DFT results

Within r2SCAN+rVV10, a slab cut parallel to the (10-10) plane of La (about 10 Å thick) is found to have an electronic density of states near the Fermi level (within about 0.2 eV) of 1.748 states/eV per atom.
Within DFT (PBE), the (001) surface of rutile WO2 in P42/mnm (9.3 Å film) is found to have an electronic density of states near the Fermi level (within about 0.2 eV) of 0.322 states/eV per atom.
1T-NiTe2 in P-3m1 was studied in DFT-LDA, where its electronic density of states near the Fermi level (within about 0.2 eV) equals 0.533 states/eV per atom and its mean Fermi speed equals 6.095 10⁵ m/s.
Within DFT (PBE), the (0001) surface plane of platinum silicide Pt2Si3 in P6_3/mmc (18.1 Å film) is found to have an electronic density of states near the Fermi level (within about 0.2 eV) of 0.317 states/eV per atom.
Experimentally, FeAl (Pm-3m) has an ordered moment of 0 μB (for Fe). Within DFT (PBEsol), CsCl-type FeAl is found to have an electronic density of states near the Fermi level (within about 0.2 eV) of 1.082 states/eV per atom, a mean Fermi speed of 3.207 10⁵ m/s, a spin polarization ratio near the Fermi energy of -73.36 % and a maximum local spin moment of 0.686 μ_B.
the platinum germanide Pt3Ge in C2/m was studied in DFT (PBEsol) (remark: doubtful), where its electronic density of states near the Fermi level (within about 0.2 eV) equals 0.233 states/eV per atom.
Within r2SCAN meta-GGA, the (010) surface plane of HfTi2CN2 in Immm (4.4 Å film) is found to have an electronic density of states near the Fermi level (within about 0.2 eV) of 0.452 states/eV per atom.
Within DFT-LDA, the (100) surface of Fe2SeTe in Pmmn (3.9 Å film) is found to have an electronic density of states near the Fermi level (within about 0.2 eV) of 1.016 states/eV per atom, a spin polarization ratio near the Fermi energy of -37.59 % and a maximum local spin moment of 1.004 μ_B.
Within r2SCAN meta-GGA, a two-dimensional crystal of tantalum tin telluride TaSnTe4 in P2/m (2 layers) is found to have an electronic density of states near the Fermi level (within about 0.2 eV) of 0.340 states/eV per atom.
The (100) surface plane of ordered Si1.5Ge0.5C in I-4m2 (4.9 Å film) was studied in DFT (PBE) (remark: doubtful), where its electronic density of states near the Fermi level (within about 0.2 eV) equals 0.336 states/eV per atom.
Within PW91, the (10-10) surface of ZnAl2 in P-3m1 (9.7 Å film) is found to have an electronic density of states near the Fermi level (within about 0.2 eV) of 0.371 states/eV per atom.
The (0001) surface plane of hcp Ni (12.1 Å film) was studied in WC, where its electronic density of states near the Fermi level (within about 0.2 eV) equals 1.984 states/eV per atom, its spin polarization ratio near the Fermi energy equals -82.60 % and its maximum local spin moment equals 0.695 μ_B.
Within DFT (PBEsol), the nickel cobalt oxide NiCoO2 in R-3m (remark: doubtful) is found to have an electronic density of states near the Fermi level (within about 0.2 eV) of 0.444 states/eV per atom.
The (10-10) surface plane of tungsten titanium nitride WTiN2 in P-3m1 (4.9 Å film) was studied in DFT (PBE), where its electronic density of states near the Fermi level (within about 0.2 eV) equals 0.515 states/eV per atom.
The (100) surface plane of intermetallic Ca2MgPtPd in Imm2 (4.3 Å film) was studied in DFT (PBE), where its electronic density of states near the Fermi level (within about 0.2 eV) equals 0.448 states/eV per atom.
Within DFT (PBEsol), the (11-20) surface of La2SbBi in R-3m (6.9 Å film) is found to have an electronic density of states near the Fermi level (within about 0.2 eV) of 0.537 states/eV per atom.
The (001) surface plane of intermetallic PdAu2 in I4/mmm (6.0 Å film) was studied in DFT (PBEsol) (remark: doubtful: the k-mesh, or the interpolation on it, may be too coarse), where its electronic density of states near the Fermi level (within about 0.2 eV) equals 0.444 states/eV per atom.
A two-dimensional crystal of 3R-TaS2 in R3m (2 layers) was studied in revPBE, where its electronic density of states near the Fermi level (within about 0.2 eV) equals 0.722 states/eV per atom.
Within r2SCAN meta-GGA, the (001) surface plane of iridium telluride IrTe2 in C2/m (9.0 Å film) is found to have an electronic density of states near the Fermi level (within about 0.2 eV) of 0.277 states/eV per atom.
Experiment gives Fe0.6Ni0.4 (alloy, Fm-3m) an ordered moment of 2.44 μB (polycrystal, for Fe, 298 K, disordered, neutron scattering). Within DFT (PBEsol), Fe3Ni2 in C2/m is found to have an electronic density of states near the Fermi level (within about 0.2 eV) of 1.093 states/eV per atom, a spin polarization ratio near the Fermi energy of -46.15 % and a maximum local spin moment of 2.507 μ_B.
The (10-10) surface plane of intermetallic WMo2 in P-3m1 (15.4 Å film) was studied in DFT (PBEsol), where its electronic density of states near the Fermi level (within about 0.2 eV) equals 0.633 states/eV per atom.
The (11-20) surface of Li2ZnSi3 in P3m1 (8.1 Å film) was studied in optB86b-vdW, where its electronic density of states near the Fermi level (within about 0.2 eV) equals 0.274 states/eV per atom.
The (001) surface plane of pseudobrookite-type Ti3O5 (9.9 Å film) was studied in DFT (PBE), where its electronic density of states near the Fermi level (within about 0.2 eV) equals 0.465 states/eV per atom, its spin polarization ratio near the Fermi energy equals 0.35 % and its maximum local spin moment equals 0.191 μ_B.
A two-dimensional crystal of tantalum tin selenide TaSnSe4 in P2/m (2 layers) was studied in LDA (VWN), where its electronic density of states near the Fermi level (within about 0.2 eV) equals 0.411 states/eV per atom.
The (100) surface of MnAs in Pnma (10.8 Å film) was studied in DFT (PBE), where its electronic density of states near the Fermi level (within about 0.2 eV) equals 0.528 states/eV per atom, its spin polarization ratio near the Fermi energy equals -28.97 % and its maximum local spin moment equals 3.178 μ_B.
Within DFT (PBE), the nickel silicide NiSi2 in Fm-3m is found to have an electronic density of states near the Fermi level (within about 0.2 eV) of 0.293 states/eV per atom and a mean Fermi speed of 6.761 10⁵ m/s.
Within DFT (PBEsol), a (001) film of CoCu2 (about 11 Å thick, with Ni for the outermost Cu) is found to have an electronic density of states near the Fermi level (within about 0.2 eV) of 1.140 states/eV per atom, a spin polarization ratio near the Fermi energy of -72.31 % and a maximum local spin moment of 1.715 μ_B.
The (100) surface plane of intermetallic MnFeNi2 in I-4m2 (3.6 Å film) was studied in r2SCAN meta-GGA, where its electronic density of states near the Fermi level (within about 0.2 eV) equals 0.851 states/eV per atom and its maximum local spin moment equals 4.135 μ_B.
A slab cut parallel to the (001) plane of Ag (about 10 Å thick, with Fe for the outermost Ag) was studied in r2SCAN meta-GGA, where its electronic density of states near the Fermi level (within about 0.2 eV) equals 0.831 states/eV per atom, its spin polarization ratio near the Fermi energy equals -67.12 % and its maximum local spin moment equals 3.306 μ_B.
Within DFT (PBEsol), the (100) surface of RuCoGeSi in P21 (9.2 Å film) is found to have an electronic density of states near the Fermi level (within about 0.2 eV) of 0.530 states/eV per atom and a maximum local spin moment of 0.000 μ_B.
The (11-20) surface plane of tungsten molybdenum carbide WMo2C3 in P-6m2 (4.3 Å film) was studied in r2SCAN+SOC, where its electronic density of states near the Fermi level (within about 0.2 eV) equals 0.613 states/eV per atom.
The (100) surface plane of intermetallic InBi in P4/nmm (12.4 Å film) was studied in DFT (PBEsol) (remark: doubtful), where its electronic density of states near the Fermi level (within about 0.2 eV) equals 0.570 states/eV per atom.